- monoclinic Ga3NAs2 [Cm]: PET-OMAD-S (machine-learned potential) average volume per atom 18.3 A^3/atom
- CdO [Fm-3m]: SevenNet-0 (machine-learned potential) average volume per atom 13.7 A^3/atom [experiment: volume 12.94 Å³/atom (diffraction)]
- monoclinic ordered Sn0.5Si0.5O2 [P21]: SevenNet-l3i5 (machine-learned potential) average volume per atom 16.8 A^3/atom
- tetragonal NaFeAs [P4/nmm]: PBEsol average volume per atom 17.1 A^3/atom